DFT results

1. AlB2P2As in Imm2, -3% uniaxial strain along [010]: DFT-PBEsol calculated smallest direct gap 0.344 eV
2. hexagonal Li3P in P63/mmc, +1% biaxial strain in the (11-20) plane, other dimensions held: MACE-MPA-0+D3(BJ) (machine-learned potential) lowest optical phonon at the zone centre (negative if imaginary) 129.8 cm⁻¹
3. Ti₄InAlC₂ in P6̄m2: PET-OMat-S (machine-learned potential) (remark: without LO-TO splitting) highest zone-center phonon frequency 639 cm⁻¹
4. hafnium germanate in Cmmm: DFT (LDA) hole mass (harmonic mean over directions) 1.625 m_e, shear modulus (Hill average) 121.0 GPa, Young's modulus (Hill average) 311.8 GPa, Poisson's ratio (Hill average) 0.288, longitudinal speed of sound in a polycrystal 7.061 km/s
5. CoPtGeSi in Pm: AM05 (remark: doubtful: it includes the strain energy of another functional's geometry) formation energy -0.52 eV per atom
6. HfZrSe₄ in I4̄m2, uniaxial strain ε = +1.5% along [001]: PET-OMat-S+D3(BJ) (machine-learned potential) energy relative to the unstrained cell 0.679 meV/atom, uniaxial stress, positive in tension 0.596 GPa
7. PbCdSe₂ in P6̄m2: rev-vdW-DF2 formation energy -0.29 eV per atom
8. CdZnO₂ in P3m1: PBEsol0 calculated smallest direct gap 2.069 eV
9. Ga₄PAs₃ in Amm2, -1.5% (001) biaxial strain: PBE0@PBE calculated band gap 2.33 eV [experiment: Ga4PAs3 (alloy, F-43m): band gap = 1.72 eV (film, photoluminescence)]
10. V₅CN₄ in I4/m: GFN1-xTB (tight binding) lowest optical phonon at the zone centre (negative if imaginary) 101.7 cm⁻¹
11. PbFCl-type SrFCl: vdW-DF2 lowest optical phonon at the zone centre (negative if imaginary) 102.3 cm⁻¹
12. VSnS4 in P3m1, -0.75% biaxial strain in the (0001) plane: DFT-HSE06 largest spin moment on one atom 1.289 μB
13. Ni4GeSi in C2/m, on the lattice of Pt4GeSi: DFT-PBEsol density of states within about 0.2 eV of the Fermi level 0.611 states/eV per atom
14. BaPbH₆ in R3̄m: WC elastic constant C11 68.92 GPa, elastic constant C12 17.35 GPa, elastic constant C13 6.41 GPa, elastic constant C33 124.2 GPa, elastic constant C44 -0.50 GPa
15. Li2CoCl4 in Cmmm, -1.5% biaxial strain in the (001) plane: MACE-MPA-0 (machine-learned potential) volume 19.3 Å³ per atom
16. TaNbP₄ in Cm, uniaxial strain ε = +2.4% along [100]: DFT-PBEsol lattice constant a 9.037 Å, lattice constant b 3.236 Å, lattice constant c 7.480 Å, density 6.959 g/cm³, mean distance to the nearest neighbour 2.465 Å, shortest distance from Nb to its first shell of neighbours 2.556 Å
17. HfZrW₂Mo₂ in Imm2: DFT-PBE density of states within about 0.2 eV of the Fermi level 0.486 states/eV per atom
18. HgZn3S2Te2 in P3m1: Stillinger-Weber (force field) shear modulus (Hill average) 30.10 GPa, Young's modulus (Hill average) 80.22 GPa, elastic constant C11 135.7 GPa, elastic constant C12 69.06 GPa, elastic constant C13 51.18 GPa, elastic constant C33 111.8 GPa
19. SnO, sheet, -0.8% biaxial strain in its plane: PBE+D3 electron affinity 2.87 eV
20. copper gallium oxide in P4mm: r2SCAN+D3(BJ) (remark: doubtful: it includes the strain energy of another functional's geometry) formation energy -0.82 eV per atom
21. KCuH3 in Pm-3m, on the lattice of KCrH3: DFT (LDA) lowest optical phonon at the zone centre (negative if imaginary) 160.9 cm⁻¹
22. MgZnO₂ in C2/m: DFT-PBEsol volume 9.5 Å³ per atom
23. PtCuAl₃ in P3̄m1: EAM (force field) (remark: doubtful: it relaxed to a cell whose proportions differ from the given one's by over 8%) lowest optical phonon at the zone centre (negative if imaginary) 37.10 cm⁻¹
24. LiBiTi2O6 in R3, +3% biaxial strain in the (0001) plane: DFT-PBEsol mean electron effective mass 0.87 electron masses
25. SiGe in Cm, +0.75% shear deformation between [001] and [010]: SevenNet-0 (machine-learned potential) energy relative to the unstrained cell 0.110 meV/atom, shear stress 0.213 GPa
26. Cd₄Be₂S₃Se₃ in P3m1: DFT-PBEsol volume 22.5 Å³ per atom
27. WRe in P3m1, at p = 16 GPa: DFT-PBE density 20.51 g/cm³, mean distance to the nearest neighbour 2.708 Å, shortest distance from W to another atom 2.744 Å
28. GaAlN₂ in P3m1, -0.5% (0001) biaxial strain: DFT-PBEsol lowest optical phonon at the zone centre (negative if imaginary) 179.7 cm⁻¹, mean electronic relative permittivity 5.107, long-wavelength refractive index (mean over directions) 2.260, birefringence (extraordinary less ordinary index) 0.044 [experiment: Al0.5Ga0.5N (alloy, P63mc): electronic permittivity = 4.4 (film, in the basal plane, infrared ellipsometry)]
29. Rb4PBr in P-6m2: DFT (LDA) (remark: doubtful) density of states within about 0.2 eV of the Fermi level 0.076 states/eV per atom
30. NaLaW2O8 in I-4, +2% uniaxial strain along [001]: DFT-PBE hole mass (harmonic mean over directions) 2.580 m_e, energy relative to the unstrained cell 1.008 meV/atom, uniaxial stress, positive in tension 1.477 GPa
31. Hf₂Ti₅N₇ in C2/m, C2/m chemical order, 43% hetero-pairs: DFT-r2SCAN density of states within about 0.4 eV of the Fermi level 0.375 states/eV per atom, energy relative to the C2/m order with 52% unlike pairs -7.271 meV/atom
32. zinc germanium nitride in R3m: DFT-PBEsol shear modulus (Hill average) 79.30 GPa, Young's modulus (Hill average) 204.6 GPa, elastic constant C11 288.4 GPa, elastic constant C12 116.4 GPa, elastic constant C13 83.69 GPa, elastic constant C33 318.0 GPa